Tc2AcNaO6 (Pmma) was studied in r2SCAN+rVV10, where its volume per atom equals 12.3 Å³ per atom.
Within r2SCAN, KIF4 (I4/mcm) is found to have a volume per atom of 19.0 Å³ per atom.
Within r2SCAN+rVV10, SnP2Se6 (C2) is found to have a volume per atom of 26.5 Å³ per atom.
K4AuN6Cl (P-3m1) was studied in r2SCAN+rVV10, where its volume per atom equals 24.2 Å³ per atom.
HfLuRbO4 (P2/m) was studied in HSEsol, where its volume per atom equals 13.8 Å³ per atom.
Within r2SCAN, NbNaO3 (Fd-3m) is found to have a volume per atom of 14.1 Å³ per atom. Measurements on NbNaO3 (Pbcm) find a volume of 11.88 Å³/atom (diffraction).
NbTiO4 (Cmmm) was studied in r2SCAN, where its volume per atom equals 11.1 Å³ per atom.
Within r2SCAN, Tl2CsF7 (I4/mmm) is found to have a volume per atom of 15.8 Å³ per atom.
Within r2SCAN, Mo7Co5N12 (P-31m) is found to have a volume per atom of 9.7 Å³ per atom.
Within PBE, KBBr4 (Ama2) is found to have a volume per atom of 34.6 Å³ per atom.
Within r2SCAN, SnMnTl2Te4 (I-42m) is found to have a volume per atom of 33.4 Å³ per atom. As measured, it has a volume of 31.72 Å³/atom (175 K, diffraction).
Cr7In2Fe2S16 (Pm) was studied in r2SCAN, where its volume per atom equals 19.2 Å³ per atom.
Within r2SCAN+rVV10, β-PtI2 (P21/c) is found to have a volume per atom of 32.4 Å³ per atom.
ZrCdTl2Se4 (I-42m) was studied in r2SCAN+rVV10, where its volume per atom equals 27.8 Å³ per atom.
Within r2SCAN+rVV10, PbCl2·2H2O (P1) (no spin) is found to have a volume per atom of 14.7 Å³ per atom.
InSbTe2 (R-3m) was studied in PBE, where its volume per atom equals 33.0 Å³ per atom.
Within PBE, Mo2WTa (Fm-3m) is found to have a volume per atom of 16.4 Å³ per atom.
RbSrCl3 (I4/mcm) was studied in r2SCAN+rVV10, where its volume per atom equals 33.2 Å³ per atom.
Within PBE, Ti2OsPd (P4/mmm) is found to have a volume per atom of 15.4 Å³ per atom.
ThPdSn (P63mc) was studied in r2SCAN, where its volume per atom equals 24.5 Å³ per atom.
Within r2SCAN+U, perovskite LuCeO3 is found to have a volume per atom of 14.4 Å³ per atom.
Within PBE, austenitic GaFeNi2 is found to have a volume per atom of 11.9 Å³ per atom.
Within r2SCAN+D4, NS2AsF6 (C2/m) is found to have a volume per atom of 15.5 Å³ per atom.
ScCu2LuS4 (Pmc2_1) was studied in r2SCAN, where its volume per atom equals 18.9 Å³ per atom.
Be2ZnN2 (P4_2/nmc) was studied in r2SCAN, where its volume per atom equals 8.4 Å³ per atom.
Ba2SrAg3P3 (P-62m) was studied in HSEsol, where its volume per atom equals 24.6 Å³ per atom.
Within PBE, Rb3BO3 (P6_3/m) is found to have a volume per atom of 24.9 Å³ per atom.
Mn2CaSrO4 (R-3m) was studied in r2SCAN+U, where its volume per atom equals 13.0 Å³ per atom.
cubic perovskite ZnAgF3 was studied in r2SCAN, where its volume per atom equals 12.7 Å³ per atom. When ZnAgF3 (Pm-3m) is measured, the volume is 11.77 Å³/atom (diffraction).
Yb2LiF5 (I4_1/a) was studied in r2SCAN, where its volume per atom equals 11.9 Å³ per atom.
Cu3NaS3 (P-6m2) was studied in PBEsol, where its volume per atom equals 16.6 Å³ per atom.
2H-AlAuO2 was studied in HSE06+D3, where its volume per atom equals 10.8 Å³ per atom.